DFT results

[HSE06] Mg2S5Zn3 in R3m: theoretical E_g (direct) = 3.476 eV
[HSE06@PBE] Ba2O6SnZr in P4/mmm: theoretical E_g (direct) = 4.286 eV [experimental value: BaZr0.5Sn0.5O3 (alloy, Pm-3m): band gap = 4.2 eV (UV-vis diffuse reflectance at room temperature)]
[WC] PbO (lead monoxide), two-dimensional crystal, +2.4% uniaxial strain in its plane, at right angles to a shortest lattice vector: E_vac − E_CBM = 2.1 eV
[GFN1-xTB (tight binding)] Al4AsP3 in P-43m, +1.5% biaxial strain in the (111) plane: V/N = 22 Å³/atom
[PBEsol0] O10Ta3V in Amm2, on the lattice of Ta3NbO10: theoretical E_g (direct) = 3.685 eV
[MACE-MPA-0 (machine-learned potential)] CrMoN2 in P-3m1, +1% biaxial strain in the (10-10) plane: V/N = 9 Å³/atom
[PBE+U] CoCsF4Li in P21/c: formation energy = -2.8 eV per atom
[PBEsol] HfN6Ti3Zr2 in C2/m: electronic density of states near the Fermi level (within about 0.4 eV) = 0.414 states/eV per atom